Formula	Symmetry	lab value	Method	Average volume per atom [Å³/atom]
orthorhombic Ag3Sn	-	volume 18.49 Å³/atom (diffraction)	rSCAN	18.7
Mo3Cr3Ga2	R32	-	DFT-PBEsol	13.4